First-principles data

crystal & space group & functional & remark & computed Eg [eV] & measured \\
\hline
tau-zirconium hydrogen phosphate & - & HSE06 & - & 6.42 & - \\
HgAu2SnSeS3 & Cm & r²SCAN+rVV10 & - & 0.41 & - \\
double perovskite strontium yttrium tantalate & - & DD-r²SCANH with spin-orbit coupling & - & 6.54 & optical gap = 4.7 eV (at room temperature, from the onset of optical absorption) \\
SrZn2O3 (strontium zinc oxide) & Immm & HSE06 & - & 2.99 & - \\
InSiS3 & P-31m & HSE06 with spin-orbit coupling & - & 2.10 & - \\
Nd2CoC & Immm & r2SCAN & 4f levels left out & 0.00 & - \\
AgCuI2 (silver copper iodide) & I-42d & r2SCAN & - & 1.46 & - \\
Ca5Zr3F22 (calcium zirconium fluoride) & P2_12_12 & HSE06 & - & 7.78 & - \\
ordered GaSb0.5P0.5 & R3m & HSE06 & without spin-orbit coupling & 0.16 & - \\
Sr2BeO3 (strontium beryllium oxide) & Cmce & HSE06 & - & 5.56 & - \\
CdZn4Se4S & I-4 & HSE06 & - & 2.38 & - \\
Ba4Sb4Se11 & Pnnm & HSE06 & - & 1.70 & - \\
ordered Sr0.2Ca0.8O & R-3m & HSE06 & - & 5.05 & - \\
cobalt tantalate & P4_2/mnm & HSE06 & - & 3.88 & optical gap = 3.22 eV (taking the gap as direct, at an unstated temperature, by diffuse reflectance, on a powder) \\
CaZn2F6 & Pbcn & r²SCAN+rVV10 & - & 5.13 & - \\
Li2CdGeS4 & Pmn21 & DD-RSH-CAM with spin-orbit coupling & - & 4.34 & optical gap = 3.1 eV (diffuse-reflectance spectroscopy) \\
Ba5CaIr4O18 (barium calcium iridium oxide) & P1 & HSE06 & - & 2.17 & - \\
CdZn2Te3 (cadmium zinc telluride) & Cc & DD-RSH-CAM with spin-orbit coupling & - & 2.08 & - \\
Cu2MgIn2S5 & C2221 & HSE06 & - & 1.60 & - \\
In8As8SeS31 & P1 & HSEsol & - & 2.84 & - \\
PbGe7 & P-43m & r²SCAN+rVV10 & - & 0.00 & - \\
hexagonal GST-147 & - & HSE06 with spin-orbit coupling & - & 0.09 & GeSb4Te7 (amorphous): optical gap = 0.5 eV (film, optical transmission) \\
Ba3InAs3 & Cmce & HSE06 & - & 1.09 & - \\
Cd3BeS4 (cadmium beryllium sulfide) & I-42m & HSE06+D3 & - & 2.82 & - \\
K2Tc3S6 (potassium technetium sulfide) & C2/c & r²SCAN+rVV10 & - & 1.25 & - \\
Ag2BeGeSe4 & I-4 & HSE06 & - & 1.74 & - \\
Rb3Hg2Cl7 (rubidium mercury chloride) & I4/mmm & r2SCAN & - & 0.98 & - \\
thorium nitride fluoride & R-3m & HSE06 & - & 3.29 & band gap = 3.0 eV (approximate experimental value) \\
ikunolite (Bi4S3) & - & HSE06 & - & 0.00 & - \\
Na6Si2Se7 & C2/c & r²SCAN+rVV10 & - & 2.86 & - \\
LaAl3O6 & C2/c & r2SCAN & - & 4.67 & - \\
Cs3(SeH)Se & P2_1/c & HSE06 & - & 2.51 & - \\